compound	space group	system	experiment	functional	remark	volume [Å³/atom]
Li2CdSiO4	C2/m	-1.2% biaxial strain in the (001) plane	unstrained Li2CdSiO4 (Pnma): volume 11.11 Å³/atom (diffraction)	PBEsol	-	9.5
Sc3InAlN5	R3m	+2.4% biaxial strain in the (0001) plane	-	LDA	-	11.0
NbVN2	P-6m2	-	-	PET-OMAD-S (machine-learned potential)	-	9.6
SnGeSi	Cm	(100) biaxial strain, ε = +0.8%	-	PBE	-	26.7
HfSiN2O	Cc	-	-	r2SCAN	-	15.1
SrTaP2Cl	Ima2	+3.6% biaxial strain in the (001) plane	-	PET-OMAD-S (machine-learned potential)	-	23.2
Si2N2O	Cmc21	-1.2% uniaxial strain along [100]	unstrained Si2N2O (Cmc21): volume 11.82 Å³/atom (diffraction)	LDA	-	11.7
AlB2-type tantalum diboride	-	-	volume 8.98 Å³/atom (diffraction)	LAK	-	9.3
W2Se3S	Pm	-	-	GFN1-xTB (tight binding)	-	18.2
SrVSb2	I4/mmm	-	-	PET-OMat-S (machine-learned potential)	not the ground state	27.2
Pb2SSe	C2/m	-	-	r2SCAN	-	28.0
Mg2SSe	P4/mmm	-	-	r2SCAN	-	19.0
Hf5C2N3	R-3m	-	-	PBEsol	-	11.7
Au3AsSe4	I-42m	-	-	PET-OMat-S (machine-learned potential)	-	26.5
Mn3InO6	R3	-	-	PBEsol	not the ground state	10.6
In2AlP2As	I-4m2	-	-	PBEsol	-	24.4
Ge15Si	Pm	-	-	PET-MAD-S 1.6 (machine-learned potential)	-	22.8
HfZr2N3	C2/m	C2/m chemical order, 50% hetero-pairs	-	PET-OMAD-S (machine-learned potential)	-	11.6
CuPt-ordered Ga2PAs	R3m	-	-	GFN1-xTB (tight binding)	-	23.2
B2 HfRu	Pm-3m	-	volume 16.90 Å³/atom (diffraction)	r2SCAN	-	16.8
ScTaO4	Cmc21	-	-	CHGNet 0.3.0 (machine-learned potential)	-	13.0
Pb2TiNbSe6	P-3m1	-	-	LDA	-	23.3
In3Cu5O4	Pm	under 6 GPa	-	PBE	-	14.7
Ge2SSe	R-3m	under 0.5 GPa	-	PET-OMat-S (machine-learned potential)	-	21.2